Q: What does PBE give for Ag2CO3 in P-1 (on the lattice of Na2CO3)?
A: The mean distance to the nearest neighbour is 1.612 Å and the mean distance from the Ag site to its first shell of neighbours is 2.543 Å.

Q: What does MACE-MPA-0 (machine-learned potential) give for trigonal TaWCrC in P-3m1 (ordered P-3m1 structure with 17% unlike-atom pairs)?
A: The energy of formation is 0.0 eV/atom.

Task: estimate the MS2 result for monoclinic ZrGeSi2O8 in C2/m (external pressure of 4 GPa).
Answer: hole mass (harmonic mean over directions) 1.489 m_e

Q: What does WC give for monoclinic TiTa2Nb3N6 in Cm?
A: The density of states within about 0.4 eV of the Fermi level is 0.352 states/eV per atom.

Q: What does PBE give for tetragonal WMoSe6 in P4mm?
A: The density is 4.159 g/cm³, the mean distance to the nearest neighbour is 2.353 Å, the lattice constant a is 6.687 Å, the lattice constant c is 6.729 Å and the mean distance from the Se site to its first shell of neighbours is 2.414 Å.

Task: estimate the PBEsol result for monoclinic Al2Ga2P2AsSb in Cm ((100) plane strained biaxially by -1.5%).
Answer: lattice constant a 13.42 Å, lattice constant b 3.956 Å, lattice constant c 6.843 Å, density 4.194 g/cm³, mean distance to the nearest neighbour 2.396 Å and shortest distance from As to its first shell of neighbours 2.399 Å

Q: What does PBE+D3(BJ) give for monoclinic K4AgAuBi2 in C2/m ((100) plane strained biaxially by +1%)?
A: The mean electron mass is 0.25 m_e.

Q: What does PET-OMAD-S (machine-learned potential) give for ZrNb7N8 in C2/m (-1% biaxial strain in the (010) plane)?
A: The volume is 11 Å³/atom.

Q: What does SevenNet-l3i5 (machine-learned potential) give for Hf2Ti2Si3Ge in Pm?
A: The shear modulus (Hill average) is 69.16 GPa and the Young's modulus (Hill average) is 177.4 GPa.

Task: estimate the PBE+U result for monoclinic Na2Fe3TaO8 in C2/m.
Answer: volume 12 Å³/atom

Q: What does SevenNet-l3i5 (machine-learned potential) give for monoclinic TaMo5 in P2/m?
A: The volume is 16 Å³/atom.

Task: estimate the rigid-ion Morse (force field) result for rhombohedral ZnZrO3 in R3c.
Answer: shear modulus (Hill average) 98.89 GPa, Young's modulus (Hill average) 250.8 GPa, elastic constant C11 308.9 GPa, elastic constant C12 114.3 GPa, elastic constant C13 123.3 GPa and elastic constant C33 283.7 GPa

Task: estimate the MACE-MPA-0 (machine-learned potential) result for tetragonal Y2O3 in P42/mcm.
Answer: energy of formation -3.4 eV/atom
When Y2O3 (Ia-3) is measured, the formation enthalpy is -1905.3 kJ/mol (298 K).

Task: estimate the PBEsol result for cubic Li2O in Pn-3m (remark: without LO-TO splitting).
Answer: top optical phonon 754 cm-1
In the lab, Li2O (antifluorite, Fm-3m) shows a highest zone-centre phonon of 520 cm⁻¹ (powder, Raman spectroscopy).

Task: estimate the LDA (VWN) result for trigonal LaLuO3 in P3m1.
Answer: mean electron mass 1.12 m_e

Task: estimate the Tersoff (force field) result for bct Si in I4/mmm.
Answer: volume 21 Å³/atom
When Si (Fd-3m) is measured, the volume is 20.02 Å³/atom (298 K, diffraction).

Task: estimate the LAK result for RuRh in Cmmm (on the lattice of RuAg).
Answer: density of states within about 0.2 eV of the Fermi level 1.245 states/eV per atom, mean Fermi velocity 4.838 10⁵ m/s, spin polarisation near the Fermi level -9.63 % and largest spin moment on one atom 1.462 μB

Task: estimate the LDA result for trigonal ZrSSe in P3m1.
Answer: shear modulus (Hill average) 28.24 GPa, Young's modulus (Hill average) 68.78 GPa, elastic constant C11 135.3 GPa, elastic constant C12 28.15 GPa and elastic constant C13 10.10 GPa

Task: estimate the LAK result for monoclinic Ta12Pt2AgAl in P2/m (constrained to the Mo12Pt2AgAl lattice).
Answer: computed band gap 0.0 eV

Q: What does PET-OMat-S (machine-learned potential) give for orthorhombic AlTaO4 in Cmc21?
A: The volume is 12 Å³/atom.
Experiment gives AlTaO4 (C2/m) a volume of 11.73 Å³/atom (diffraction).

Task: estimate the SevenNet-0 (machine-learned potential) result for cubic Ge2HfTiO6 in Fm-3m.
Answer: volume 13 Å³/atom

Q: What does SCAN give for cubic Ti2MoPt in Fm-3m?
A: The mean Fermi velocity is 3.796 10⁵ m/s.

Task: estimate the PBEsol result for cubic PbTiO3 in Pm-3m.
Answer: volume 12 Å³/atom
As measured, PbTiO3 (P4mm) has a volume of 12.63 Å³/atom (diffraction).

Q: What does PBE give for orthorhombic BiTaO4 in Cmmm?
A: The energy of formation is -2.1 eV/atom.